First-principles data

SrCaTi4O10 [P1], -3% biaxial strain in the (100) plane
functional: PBEsol
elastic strain energy: 14.71 meV/atom
average of the two in-plane principal stresses (tension taken as positive): -6.096 GPa

Ce3 Ge2 Pt4 Si2 [Immm, no. 71], external pressure of 3 GPa
functional: PET-OMat-S (machine-learned potential)
mean atomic volume: 19.3 Å³/atom

Ge1 Sn1 [C2/m, no. 12], (010) biaxial strain, ε = -2.4%
functional: r2SCAN
theoretical VBM–CBM gap: 0.00 eV

Li5 P1 Se1 [P4/mmm, no. 123]
functional: HSE06
theoretical VBM–CBM gap: 2.00 eV

La1 Pt1 Sn2 [P21/m, no. 11]
functional: SevenNet-0 (machine-learned potential)
bulk modulus K: 73 GPa

Al1 Ga1 Np1 [P6/mmm, no. 191]
functional: HISS
magnetization M: 1.37 μB per atom

Fe6GaGe [P-6m2], -3% biaxial strain in the (0001) plane, other dimensions held
functional: r2SCAN
D(E) averaged from about 0.2 eV below to about 0.2 eV above EF: 0.531 states/eV per atom
spin polarisation in the vicinity of the Fermi level: -29.22 %
maximum local spin moment: 2.481 μB
elastic strain energy: 25.80 meV/atom
average of the two in-plane principal stresses (tension taken as positive): -12.39 GPa

C3 Ta2 V1 W1 [Cm, no. 8]
functional: r2SCAN
remark: doubtful: two programs disagree under PBEsol
extinction coefficient at 589 nm: 2.985
extinction coefficient at 193 nm: 2.138

B2 Mo1 Nb1 [Amm2, no. 38]
functional: PBEsol
D(E) averaged from about 0.2 eV below to about 0.2 eV above EF: 0.386 states/eV per atom
average electron speed at the Fermi level: 5.538 10⁵ m/s
modulus of rigidity (Hill average): 204.8 GPa
Hill-averaged Young's modulus: 501.3 GPa
Voigt-Reuss-Hill Poisson ratio ν_VRH: 0.224
polycrystalline longitudinal elastic wave velocity vl: 8.380 km/s

C4 Cr1 Ti3 [R-3m, no. 166]
functional: SevenNet-0 (machine-learned potential)
elastic stiffness c44: 171.4 GPa
Voigt-Reuss-Hill Poisson ratio ν_VRH: 0.293
polycrystalline longitudinal elastic wave velocity vl: 9.470 km/s
polycrystalline shear wave velocity: 5.128 km/s
Debye temperature from elastic constants: 799.2 K

Mg4MnCd3S4Te4 [Cm], +1.5% uniaxial strain along [010]
functional: LAK
maximum local spin moment: 4.427 μB

Hf1 Nb1 Pb1 Ti1 [P4mm, no. 99]
functional: PBEsol
mean atomic volume: 19.6 Å³/atom

Nb1 Rh1 [Pmma, no. 51]
functional: HSEsol
mean atomic volume: 15.1 Å³/atom
measured: Nb1 Rh1 (P4/mmm): volume = 15.38 Å³/atom (diffraction)

Ni1 O3 Pt3 S5 Sr1 [Cm, no. 8]
functional: PBEsol
magnetization M: 0.14 μB per atom

As1 Ba3 Br2 Cl1 [P4/mmm, no. 123]
functional: HSE06
theoretical VBM–CBM gap: 1.59 eV

SiGe4 [R-3m], +2% biaxial strain in the (11-20) plane
functional: HSE06
theoretical VBM–CBM gap: 0.67 eV
measured: unstrained Ge0.8Si0.2 (alloy, Fd-3m): band gap = 0.86 eV (single crystal)